Formula & Space group & Case & Functional & Remark & Result & experiment \\
\hline
Cr$_{3}$W$_{3}$Ge$_{2}$ & R32, rhombohedral & - & MS1 & - & computed band gap 0.0 eV & - \\
K$_{2}$NiCl$_{5}$ & I4mm, tetragonal & lattice fixed to that of Rb$_{2}$NiCl$_{5}$ & HSE06 hybrid DFT & - & largest on-site spin moment 0.969 μB & - \\
CS$_{2}$ & Cmce, orthorhombic & +1.5% equibiaxial strain in (010) & DSH & - & computed minimum direct band gap 6.059 eV & - \\
Nb$_{8}$Ru$_{3}$Cu$_{5}$ & P4mm, tetragonal & - & HSE06 hybrid DFT & - & computed band gap 0.0 eV & - \\
AuCu4In & Cmmm & - & r2SCAN meta-GGA & - & ΔE$_{f}$ 0.0 eV/atom & - \\
Na$_{2}$MgSnS$_{4}$ & I$\bar{4}$2m, tetragonal & - & TASK & - & computed minimum direct band gap 3.690 eV & - \\
KSeO4 & P-1 & - & optB88-vdW & doubtful: it relaxed to a cell whose proportions differ from the given one's by over 8% & computed minimum direct band gap 2.282 eV & - \\
Ce$_{2}$MnIr$_{4}$As$_{3}$ & P$\bar{4}$m2, tetragonal & - & r2SCAN meta-GGA & not the ground state; doubtful: the cell isn't fully relaxed & computed band gap 0.0 eV & - \\
Ga$_{4}$SiC$_{4}$ & P6$_{3}$mc, hexagonal & - & DFT (PBEsol) & - & electron band mass 0.29 mₑ & - \\
Hg$_{3}$S$_{2}$Se & R3m, rhombohedral & - & MACE-MPA-0 (machine-learned potential) & - & atomic volume 28 Å3/atom & - \\
karrooite (MgTi$_{2}$O$_{5}$) & - & - & MACE-MPA-0 (machine-learned potential) & - & atomic volume 12 Å3/atom & volume 11.37 Å³/atom (diffraction) \\
Ag$_{2}$POF$_{5}$ & Imm2, orthorhombic & - & r2SCAN meta-GGA & - & electron band mass 0.58 mₑ & - \\
K$_{4}$Na$_{2}$SbBi & P$\bar{6}$m2, hexagonal & under uniaxial strain of -3.6% in the [1$\bar{1}$00] direction, other dimensions fixed & PBE0 & - & computed band gap 1.2 eV & - \\
Cd2Mn2SSe3 & P1 & +1.2% uniaxial strain along [001] & r2SCAN meta-GGA & - & magnetic moment per atom 0.0 μB per atom & - \\
Rb$_{2}$CuPo$_{2}$ & Ibam, orthorhombic & +1.5% equibiaxial strain in (001) & PET-MAD-S 1.6 (machine-learned potential) & - & atomic volume 40 Å3/atom & - \\
anti-ThCr2Si2-type Gd$_{2}$BiO$_{2}$ & - & +1% equibiaxial strain in (001) & DFT (PBEsol) & - & computed band gap 0.0 eV & - \\
GaAl4PAs4 & Imm2 & - & PET-OMAD-S (machine-learned potential) & - & polycrystalline shear modulus in the Voigt-Reuss-Hill approximation 36.91 GPa; Young's modulus (Voigt–Reuss–Hill average) 93.99 GPa; isotropic Poisson ratio (VRH) 0.273; H$_{V}$ (empirical estimate) 5.573 GPa; longitudinal sound velocity v$_{l}$ (polycrystalline) 5.595 km s⁻¹; transverse wave speed c$_{T}$ in a polycrystalline solid 3.125 km s⁻¹ & - \\
V$_{3}$InN & Cmcm, orthorhombic & - & MACE-MPA-0 (machine-learned potential) & - & atomic volume 13 Å3/atom & - \\
Cd4HgZnTe6 & P3m1 & +2% uniaxial strain along [0001] & DFT (PBEsol) & - & atomic volume 34 Å3/atom & - \\
Ti$_{2}$Au$_{2}$AlGa & P$\bar{4}$m2, tetragonal & - & PET-OMat-S (machine-learned potential) & - & frequency of the lowest Γ-point optical mode (negative values denote imaginary frequencies) 92.96 cm-1 & - \\
NbMoTe4 & Amm2 & -1.6% uniaxial strain along [100] & r2SCAN+rVV10 & - & maximum first-shell bond length around niobium 2.803 Å; avg. transverse strain ε$_{T}$ 0.553 % & - \\
RuPt$_{2}$AgAl$_{4}$ & R$\bar{3}$m, rhombohedral & - & MACE-MPA-0 (machine-learned potential) & - & frequency of the lowest Γ-point optical mode (negative values denote imaginary frequencies) 62.17 cm-1 & - \\
MoTiCSi & R3m, rhombohedral & at 3 GPa & r2SCAN meta-GGA & - & near-Fermi-level density of states (DOS, window half-width ≈ 0.2 eV) 0.740 states/eV per atom; Fermi velocity averaged over the Fermi surface 3.560 10⁵ m/s & - \\
Pd$_{3}$Cu$_{2}$ & R$\bar{3}$m, rhombohedral & - & r2SCAN meta-GGA & - & near-Fermi-level density of states (DOS, window half-width ≈ 0.2 eV) 0.834 states/eV per atom & - \\